compound & space group & case & theory & V/N [Å3/atom] & experiment \\
\hline
MnPd2Pb & Fm-3m & - & r2SCAN+rVV10 & 17 & - \\
hexagonal lithium chloride (LiCl) & P6$_3$/mmc & - & r2SCAN+D3(BJ)-ATM & 19 & LiCl (Fm-3m): volume 17.00 Å³/atom (diffraction) \\
NiAs-type NbS & P63/mmc & +3% biaxial strain in the (10-10) plane & LAK & 17 & unstrained NbS (P63/mmc): volume 15.42 Å³/atom (diffraction) \\
monoclinic Au$_2$GeS$_3$ & Cc & - & MACE-MPA-0 (machine-learned potential) & 24 & - \\
cubic TaMoZn$_4$ & F$\bar{4}$3m & - & revTPSS & 14 & - \\
rhombohedral Cd$_3$HgTe$_4$ & R3m & - & r²SCAN & 35 & - \\
tetragonal YFe$_2$Ga$_2$C & P4/mmm & - & GGA-PBEsol & 13 & - \\
cubic PtIn$_4$ & Pm$\bar{3}$m & - & PET-OMat-S (machine-learned potential) & 29 & - \\